{"formula": "ScCuOTe", "sg": "P4/nmm", "xc": "PET-OMAD-S (machine-learned potential)", "remark": "without LO-TO splitting", "highest Γ-point phonon frequency [cm^-1]": 515}
{"formula": "cesium copper chloride Cs2CuCl", "sg": "Cmcm", "xc": "PET-MAD-S 1.6 (machine-learned potential)", "remark": "without LO-TO splitting", "highest Γ-point phonon frequency [cm^-1]": 230}
{"formula": "gallium nitride", "sg": "R3m", "case": "under an applied pressure of 5 GPa", "xc": "DFT (r2SCAN)", "remark": "without LO-TO splitting", "highest Γ-point phonon frequency [cm^-1]": 744, "experimental value": "GaN (F-43m) at ambient pressure: highest zone-centre phonon = 552 cm⁻¹"}
{"formula": "selenium dioxide", "sg": "Fdd2", "xc": "DFT (PBEsol)", "remark": "without LO-TO splitting", "highest Γ-point phonon frequency [cm^-1]": 805}
{"formula": "intermetallic HfZrPb", "sg": "P4/nmm", "xc": "MACE-MPA-0 (machine-learned potential)", "remark": "without LO-TO splitting", "highest Γ-point phonon frequency [cm^-1]": 150}
{"formula": "MgZrIrIn", "sg": "F-43m", "xc": "PET-MAD-S 1.6 (machine-learned potential)", "remark": "without LO-TO splitting", "highest Γ-point phonon frequency [cm^-1]": 283}
{"formula": "CaMgPH", "sg": "R-3m", "xc": "DFT (r2SCAN)", "remark": "without LO-TO splitting", "highest Γ-point phonon frequency [cm^-1]": 1178}
{"formula": "spinel cadmium indate", "case": "(111) biaxial strain, ε∥ = +2.4%, ε⊥ = 0", "xc": "MACE-MPA-0 (machine-learned potential)", "remark": "without LO-TO splitting", "highest Γ-point phonon frequency [cm^-1]": 532}